Computed values

3R-Lu<sub>2</sub>CCl<sub>2</sub>, uniaxial strain ε = -1% along [1-100]
functional: r²SCAN+D3(BJ)
lattice constant a: 3.562 Å
lattice constant c: 27.10 Å
density: 7.199 g/cm³
mean distance to the nearest neighbour: 2.529 Å
shortest distance from C to its first shell of neighbours: 2.423 Å
longest distance from C to its first shell of neighbours: 2.442 Å
experiment: unstrained Lu2CCl2 (3-layer polytype, R-3m): a = 3.602, c = 27.16 Å (X-ray diffraction)

Nb<sub>3</sub>ZrSi<sub>2</sub> (Fmm2)
functional: r²SCAN
lattice constant a: 5.153 Å
lattice constant b: 8.967 Å
lattice constant c: 8.794 Å
density: 6.965 g/cm³
mean distance to the nearest neighbour: 2.645 Å
shortest distance from Nb to its first shell of neighbours: 2.660 Å

TiZr3S4Se4 (P3m1), at 1 GPa
functional: r²SCAN+D3(BJ)
lattice constant a: 3.651 Å
lattice constant c: 23.39 Å
density: 4.708 g/cm³
mean distance to the nearest neighbour: 2.587 Å
mean distance from the Zr site to its 6 nearest neighbours: 2.625 Å

CuNiRu (Imm2), uniaxial strain ε = +2.4% along [010]
functional: r²SCAN
lattice constant a: 2.510 Å
lattice constant b: 3.725 Å
lattice constant c: 7.712 Å
density: 10.29 g/cm³
mean distance to the nearest neighbour: 2.510 Å
shortest distance from Cu to its first shell of neighbours: 2.510 Å

C4H8N10O8 (P-1), at 3 GPa
functional: r²SCAN+D3(BJ)
lattice constant a: 5.606 Å
lattice constant b: 7.002 Å
lattice constant c: 7.656 Å
density: 2.117 g/cm³
mean distance to the nearest neighbour: 1.195 Å
shortest distance from C to its first shell of neighbours: 1.310 Å
experiment: C4H8N10O8 (P-1): a = 5.769, b = 7.321, c = 8.406 Å (single crystal, 296 K, single-crystal X-ray diffraction, on the paper's own axes)

L12 Pt3Ag (Pm-3m)
functional: r²SCAN
lattice constant a: 3.972 Å
density: 18.37 g/cm³
mean distance to the nearest neighbour: 2.809 Å
experiment: a = 3.9 Å (AuCu3 I type (L1_2))

CeNi (Cmcm)
functional: GGA-PBEsol
lattice constant a: 3.495 Å
lattice constant b: 10.60 Å
lattice constant c: 4.134 Å
density: 8.624 g/cm³
mean distance to the nearest neighbour: 2.706 Å
shortest distance from Ni to another atom: 2.621 Å
experiment: a = 3.77, b = 10.46, c = 4.37 Å (295 K, on the paper's own axes)

FeCrV<sub>6</sub> (Cmmm), at 5 gigapascals
functional: r²SCAN
lattice constant a: 5.805 Å
lattice constant b: 8.210 Å
lattice constant c: 4.088 Å
density: 7.049 g/cm³
mean distance to the nearest neighbour: 2.506 Å
mean distance from the Fe site to its 8 nearest neighbours: 2.511 Å

Bi<sub>3</sub>SbO<sub>2</sub>S<sub>4</sub> (Cm), at 6 gigapascals
functional: r²SCAN
lattice constant a: 10.59 Å
lattice constant b: 3.817 Å
lattice constant c: 10.57 Å
density: 7.455 g/cm³
mean distance to the nearest neighbour: 2.403 Å
shortest distance from O to its first shell of neighbours: 2.193 Å

CaTiP2O8 (No. 12)
functional: HSE
lattice constant a: 8.040 Å
lattice constant b: 5.213 Å
lattice constant c: 7.051 Å
density: 3.124 g/cm³
mean distance to the nearest neighbour: 1.622 Å
β of the conventional cell: 91.09 °

CrVW<sub>3</sub>N<sub>5</sub> (R3m), at 4.5 gigapascals
functional: GGA-PBEsol
remark: not the ground state
lattice constant a: 2.828 Å
lattice constant c: 40.27 Å
density: 12.94 g/cm³
mean distance to the nearest neighbour: 2.086 Å
shortest distance from V to its first shell of neighbours: 2.040 Å
longest distance from V to its first shell of neighbours: 2.057 Å

K2Sc2As2O (I4/mmm)
functional: r²SCAN+rVV10
lattice constant a: 4.358 Å
lattice constant c: 16.75 Å
density: 3.487 g/cm³
mean distance to the nearest neighbour: 2.607 Å

stannite-type SnHgCu<sub>2</sub>S<sub>4</sub>, at 2 gigapascals
functional: r²SCAN
lattice constant a: 5.540 Å
lattice constant c: 10.83 Å
density: 5.739 g/cm³
mean distance to the nearest neighbour: 2.336 Å
shortest distance from S to its first shell of neighbours: 2.285 Å
longest distance from S to its first shell of neighbours: 2.551 Å
experiment: SnHgCu2S4 (stannite, I-42m) at ambient pressure: density = 5.646 g/cm³ (300 K, X-ray); SnHgCu2S4 (tetragonal, I-42m) at ambient pressure: a = 5.58 Å

MoW<sub>2</sub>S<sub>4</sub>Te<sub>2</sub> (Cm), uniaxial strain ε = +2% along [010]
functional: r²SCAN+D3(BJ)
lattice constant a: 16.93 Å
lattice constant b: 3.354 Å
lattice constant c: 6.797 Å
density: 7.582 g/cm³
mean distance to the nearest neighbour: 2.469 Å
shortest distance from Te to its first shell of neighbours: 2.693 Å

PS<sub>3</sub>F (Pc)
functional: HSE06+D3
lattice constant a: 5.970 Å
lattice constant b: 6.515 Å
lattice constant c: 7.106 Å
density: 2.023 g/cm³
mean distance to the nearest neighbour: 1.816 Å
β of the conventional cell: 119.8 °

Na2CoNiO4 (C2/m)
functional: GGA-PBEsol
lattice constant a: 10.42 Å
lattice constant b: 2.890 Å
lattice constant c: 5.116 Å
density: 4.968 g/cm³
mean distance to the nearest neighbour: 2.013 Å
β of the conventional cell: 99.05 °

Nb<sub>3</sub>TiCN<sub>3</sub> (R3m), -4.5% isotropic strain within the (10-10) plane
functional: r²SCAN
lattice constant a: 3.165 Å
lattice constant c: 29.09 Å
density: 7.854 g/cm³
mean distance to the nearest neighbour: 2.113 Å
shortest distance from Ti to its first shell of neighbours: 2.048 Å
longest distance from Ti to its first shell of neighbours: 2.243 Å

FeCo2Ge4 (C2/m), +1.6% biaxial strain in the (001) plane
functional: GGA-PBEsol
lattice constant a: 12.31 Å
lattice constant b: 3.049 Å
lattice constant c: 5.944 Å
density: 7.607 g/cm³
mean distance to the nearest neighbour: 2.296 Å
shortest distance from Ge to its first shell of neighbours: 2.254 Å

Ba<sub>2</sub>SbTaO<sub>6</sub> (R-3), at 6 gigapascals
functional: r²SCAN
lattice constant a: 5.962 Å
lattice constant c: 14.37 Å
density: 7.585 g/cm³
mean distance to the nearest neighbour: 2.154 Å
mean distance from the Sb site to its 6 nearest neighbours: 2.247 Å

NbHfPbBaO<sub>6</sub> (P4/nmm)
functional: r²SCAN
lattice constant a: 5.812 Å
lattice constant c: 8.221 Å
density: 8.513 g/cm³
mean distance to the nearest neighbour: 2.206 Å

Sn<sub>2</sub>NiCu<sub>4</sub>Ag (Pmm2), uniaxial strain ε = -1% along [010]
functional: r²SCAN
lattice constant a: 4.353 Å
lattice constant b: 5.549 Å
lattice constant c: 4.824 Å
density: 9.380 g/cm³
mean distance to the nearest neighbour: 2.603 Å
shortest distance from Ag to its first shell of neighbours: 2.682 Å

CrN (P6<sub>3</sub>/mmc), uniaxial strain ε = -1% along [1-100]
functional: r²SCAN
lattice constant a: 2.668 Å
lattice constant c: 10.29 Å
density: 6.867 g/cm³
mean distance to the nearest neighbour: 2.000 Å
shortest distance from Cr to its first shell of neighbours: 1.995 Å
longest distance from Cr to its first shell of neighbours: 2.022 Å
experiment: unstrained CrN (NaCl type, Fm-3m): density = 6.1 g/cm³ (X-ray density, X-ray powder diffraction)

GeSi<sub>5</sub> (P3m1), uniaxial strain ε = +1.2% along [11-20]
functional: r²SCAN
lattice constant a: 3.857 Å
lattice constant c: 19.10 Å
density: 2.855 g/cm³
mean distance to the nearest neighbour: 2.365 Å
shortest distance from Si to its first shell of neighbours: 2.359 Å
longest distance from Si to its first shell of neighbours: 2.416 Å

LaPtPdIn2 (P4/nmm)
functional: GGA-PBEsol
remark: doubtful
lattice constant a: 4.261 Å
lattice constant c: 12.13 Å
shortest distance from Pt to its first shell of neighbours: 2.664 Å
longest distance from Pt to its first shell of neighbours: 2.798 Å